rhombohedral MoS2: calculated and measured properties

C33: calculated: r2SCAN+rVV10 44.7 GPa; r2SCAN+rVV10 and r2SCAN 43.9 GPa; SevenNet-l3i5+D3(BJ) (machine-learned potential) 67.56 GPa; DFT (LDA) 58.8 GPa; PET-MAD-S 1.6+D3(BJ) (machine-learned potential) 50.43 GPa; PBE+D3(BJ) 58.14 GPa | lab: 48.32 GPa (3-layer polytype, Raman interlayer breathing modes); 48.3 GPa (extrapolated to the bulk, at room temperature, by Raman spectroscopy of interlayer modes, on thin flakes of 2 to 13 layers)